Formula; Symmetry; experiment; Method; Elastic Debye temperature [K]
NiO; P42/mmc; NiO (NaCl structure, Fm-3m): Debye temperature = 595 K (calorimetric); PBEsol; 466.1
In3BP2Sb2; Cm; -; PET-OMAD-S (machine-learned potential); 236.5
Mg₄Sc₄ZnNi; Cmmm; -; PBEsol; 353.4
Sr3Bi2O4Te2; R-3m; -; rVV10; 209.3
VPd₂Ag; P4/mmm; -; PBEsol; 332.7
Li₂BaTe₂; I4/mmm; -; PBEsol; 212.6
CuAu-ordered InCuS₂; -; InCuS2 (I-42d): Debye temperature = 273 K (calorimetric, low-temperature heat capacity); PBEsol; 284.9
La₂SbAs; R3̄m; -; PBEsol; 249.3
BaTi₂N₃; Immm; -; HSE06; 564.5
InGaAl₃Sb₅; Imm2; -; PET-OMat-S (machine-learned potential); 244.7
Lu₂NiZn; Fm3̄m; -; PBEsol; 250.2
MgZnGeO₄; Imma; -; rigid-ion Morse (force field); 592.7